Calculations on AuLuSi [P6̄m2, #187] (+1.5% uniaxial strain along [0001]) with DFT (PBEsol) yield a theoretical band gap of 0.0 eV.

Calculations on Ba₂N₂Os [I4/mmm, #139] with DFT (PBEsol) (remark: without LO-TO splitting) yield a highest zone-center phonon of 907 cm-1.

Calculations on AlIrMnNi [Pmmm, #47] with DFT (PBEsol) yield a lowest optical phonon at the zone centre (negative if imaginary) of 146.4 cm⁻¹.

Calculations on MnPd₈Pt₂ [C2/m, #12] (spins ferromagnetic) with hybrid DFT (HSE06) yield a theoretical band gap of 0.0 eV.

With DFT (r2SCAN), we obtain for NbO₁₁PbTaV₂ [R3m, #160] (+2% biaxial strain in the (0001) plane, other dimensions held) an electron effective mass of 1.00 m_e.

Calculations on GeO₄Zr [Pmmm, #47] with rigid-ion Morse (force field) yield a bulk modulus of 270 GPa. In the lab, GeO4Zr (I41/a) shows a bulk modulus of 238 GPa.

With DFT (r2SCAN), we obtain for CCo₂Sc [P6₂22, #180] (+2.4% uniaxial strain along [1-100]) a mean transverse strain of -0.769 %.

Calculations on ordered PtGe₀.₅Si₀.₅ [P4/nmm, #129] with hybrid DFT (HSE06) (remark: doubtful: it includes the strain energy of another functional's geometry) yield a formation energy of -0.6 eV/atom.

With DFT (r2SCAN), we obtain for Al₃CuIr₃ [R3m, #160] (-1.2% biaxial strain in the (10-10) plane) a volume of 14 Å³/atom.

Calculations on Ti₂V₆Zr [C2/m, #12] with PET-OMat-S (machine-learned potential) (remark: without LO-TO splitting) yield a highest zone-center phonon of 231 cm-1.

Calculations on Cl₅K₂MoO [I4mm, #107] (-3% uniaxial strain along [100]) with revTPSS yield a magnetic moment of 0.1 μB/atom.

Calculations on CsNbO₃ [R3m, #160] with hybrid DFT (HSE06) yield a volume of 15 Å³/atom. When CsNbO3 (P21/c) is measured, the volume is 18.67 Å³/atom (diffraction).

Calculations on Al₅FeHf [P4/mmm, #123] (-2.4% biaxial strain in the (110) plane) with DFT (r2SCAN) yield a mean in-plane stress, positive in tension of -6.474 GPa.

With hybrid DFT (HSE06), we obtain for ordered Ba₀.₂₅Ca₀.₇₅Se [I4/mmm, #139] a formation energy of -2.2 eV/atom.

With HSE06+D3, we obtain for PF3 [P63mc] (at 4 GPa) a volume of 14 Å³/atom.

Calculations on Al₃NiPt₂ [P4̄m2, #115] with DFT (PBEsol) yield a volume of 16 Å³/atom.

Calculations on AgLaSSrTe₂ [Cmcm, #63] with PET-OMAD-S (machine-learned potential) (remark: without LO-TO splitting) yield a highest zone-center phonon of 246 cm-1.

With MACE-MPA-0 (machine-learned potential), we obtain for Al₂Ir₂MnPdTi₂ [P4̄m2, #115] a lowest optical phonon at the zone centre (negative if imaginary) of 91.77 cm⁻¹.

With TM, we obtain for Heusler AlRu₂Ti a volume of 14 Å³/atom.

Calculations on Co₄Ge₃Hf₆Si₃ [Amm2, #38] with SevenNet-0 (machine-learned potential) yield a volume of 16 Å³/atom.

With optPBE-vdW, we obtain for CoPd₂Rh₂ [I4/mmm, #139] a magnetic moment of 0.6 μB/atom.

Calculations on Sr2PtAl [R3m] with hybrid DFT (HSE06) yield a density of states within about 0.2 eV of the Fermi level of 0.665 states/eV per atom and a mean Fermi velocity of 5.311 10⁵ m/s.

With rVV10, we obtain for C₄H₄P₈ [P2₁/c, #14] a volume of 16 Å³/atom.

Calculations on CaCs₂Cu₂S₄ [C2/m, #12] with optPBE-vdW yield a volume of 26 Å³/atom.

With DFT (PBEsol), we obtain for NbRu₂Zn [Fm3̄m, #225] a density of states within about 0.2 eV of the Fermi level of 0.873 states/eV per atom, a mean Fermi velocity of 3.549 10⁵ m/s, a shear modulus (Hill average) of 89.49 GPa, a Young's modulus (Hill average) of 239.1 GPa, an elastic constant C11 of 323.8 GPa and an elastic constant C12 of 202.3 GPa.

With DFT (r2SCAN), we obtain for BaO₃Sn [Pm3̄m, #221] (at 12 GPa) a Poisson's ratio (Hill average) of 0.259, a longitudinal speed of sound in a polycrystal of 7.048 km/s, a transverse speed of sound in a polycrystal of 4.018 km/s and an elastic Debye temperature of 561.8 K. As measured, BaO3Sn (Pm-3m) at ambient pressure has a Poisson's ratio of 0.22 (ceramic, 298 K, 95% dense, derived from measured E and G) and a Debye temperature of 522 K (ceramic, from elastic constants, 95% dense, ultrasonic pulse-echo). As measured, BaO3Sn (cubic, Pm-3m) at ambient pressure has a longitudinal speed of sound of 6373 m/s (ceramic, about 95% dense, ultrasonic pulse-echo) and a transverse speed of sound of 3814 m/s (ceramic, ultrasonic pulse-echo).

With DFT (r2SCAN), we obtain for Hg2Be2SeTe3 [P3m1] a formation energy of -0.3 eV/atom.

With DFT (PBEsol), we obtain for Mo₃W₄ [R3̄m, #166] (-1.2% biaxial strain in the (0001) plane) a density of states within about 0.2 eV of the Fermi level of 0.522 states/eV per atom, an energy relative to the unstrained cell of 7.517 meV/atom and a mean in-plane stress, positive in tension of -6.280 GPa.

With r2SCAN+D3(BJ), we obtain for S₄TaW [P6̄m2, #187] (remark: without LO-TO splitting) a highest zone-center phonon of 423 cm-1.

With PET-OMat-S (machine-learned potential), we obtain for LiMgSi₂Sr [P4₂/mmc, #131] an elastic constant C44 of 46.50 GPa, a Poisson's ratio (Hill average) of 0.180, a longitudinal speed of sound in a polycrystal of 5.944 km/s, a transverse speed of sound in a polycrystal of 3.713 km/s and an elastic Debye temperature of 436.5 K.

Calculations on Ba6MgLi [I4/mmm] with PET-OMat-S (machine-learned potential) yield a formation energy of 0.0 eV/atom.

With r2SCAN-L, we obtain for CuPPt₅ [P4/mmm, #123] (remark: doubtful: it includes the strain energy of another functional's geometry) a formation energy of -0.2 eV/atom.